DFT results

rhombohedral Ca$_{2}$Be$_{7}$N$_{6}$ (R3, No. 146)
functional: HSE
computed band gap: 3.69 eV

monoclinic NaAgAl$_{2}$S$_{4}$ (Pc, No. 7)
functional: HSE
computed band gap: 3.68 eV

Cs2NaLaAs2 (Ibam)
functional: HSE
computed band gap: 1.75 eV

trigonal ZnHfF$_{6}$ (P312, No. 149)
functional: HSE
computed band gap: 8.60 eV

Al(OH)3 (P1)
functional: r2SCAN+rVV10
computed band gap: 5.90 eV

KAlH4 (P3221)
functional: r²SCAN
computed band gap: 5.80 eV

hexagonal cesium tetrafluoroborate (P6$_{3}$mc, No. 186)
functional: an optimally tuned hybrid with spin-orbit coupling
computed band gap: 13.24 eV

CsZn2AlTe4 (C222)
functional: HSE
computed band gap: 1.84 eV

orthorhombic Rb$_{2}$AgPS$_{4}$ (Ibam, No. 72)
functional: HSE
computed band gap: 3.03 eV
experiment: Rb2AgPS4 (P-1): band gap = 2.6 eV (298 K, diffuse reflectance)

Cr3O5 (C2/c)
functional: PBE+U
computed band gap: 0.00 eV

monoclinic IrP$_{3}$H$_{3}$ (C2/m, No. 12), start: r²SCAN
functional: GW (G₀W₀@r2SCAN)
computed band gap: 2.34 eV

hexagonal YCuPb (P6$_{3}$mc, No. 186)
functional: GGA-PBE
computed band gap: 0.00 eV